We ran r2SCAN meta-GGA on GdInS$_2$ (space group R$\bar{3}$m) and found that its hole mass (harmonic mean over directions) is 0.289 m_e, its shear modulus (Hill average) is 24.76 GPa, its Young's modulus (Hill average) is 62.88 GPa, its elastic constant C11 is 83.74 GPa, its elastic constant C12 is 23.46 GPa and its elastic constant C13 is 28.10 GPa.

We ran DFT (PBEsol) on ordered BaSrSi$_{0.5}$Ge$_{0.5}$ (space group P$\bar{4}$m2) and found that its elastic constant C44 is 8.91 GPa, its Poisson's ratio (Hill average) is 0.286, its longitudinal speed of sound in a polycrystal is 3.242 km/s, its transverse speed of sound in a polycrystal is 1.774 km/s and its elastic Debye temperature is 174.2 K.

When Cu$_8$Al (space group I4/mmm) is calculated with r2SCAN meta-GGA, the bulk modulus is 157 GPa.

When Pd2NiIn (space group P4/mmm) (on the lattice of Pd2AuIn) is calculated with MS1, the net moment is 0.23 μB/atom.

We ran SevenNet-0 (machine-learned potential) on Co$_3$CuAl$_3$ (space group R3m) and found that its volume is 13.0 Å³/atom.

We ran TPSS on Au3In (space group Pmmn) and found that its density of states within about 0.2 eV of the Fermi level is 0.307 states/eV per atom.

When MgCu$_2$O$_3$ (space group Pmmn) (under +4.5% shear between [001] and [010]) is calculated with DFT (PBEsol), the calculated band gap is 0.00 eV. Experimentally, unstrained MgCu2O3 (Pmmn) has a band gap of 1.0 eV.

We ran G0W0+BSE on MoH3F3 (space group R3m) (at 12 GPa) and found that its binding energy of the lowest direct exciton is 2.128 eV, its energy of the lowest bright exciton is 3.394 eV and its refractive index at 589 nm with excitons is 2.101.

We ran DFT-LDA on WIr$_5$ (space group Amm2) and found that its density of states within about 0.2 eV of the Fermi level is 0.795 states/eV per atom.

We ran HSE06 hybrid DFT on HfRh$_4$Zn$_2$Si (space group P4/mmm) and found that its energy of formation is -0.99 eV/atom.

We ran SevenNet-0 (machine-learned potential) on ordered Ca$_2$Sn$_{0.5}$Si$_{0.5}$O$_4$ (space group Cmmm) and found that its lowest optical phonon at the zone centre (negative if imaginary) is -165.2 cm⁻¹.

We ran PET-OMat-S (machine-learned potential) on LiBSe$_2$ (space group I$\bar{4}$2d) and found that its bulk modulus is 53 GPa.